NdNi2Sn2 (I4/mmm): calculated and measured properties

Volume. Calculations give 20.2 Å³/atom with r2SCAN. Experiment gives 19.69 Å³/atom (diffraction).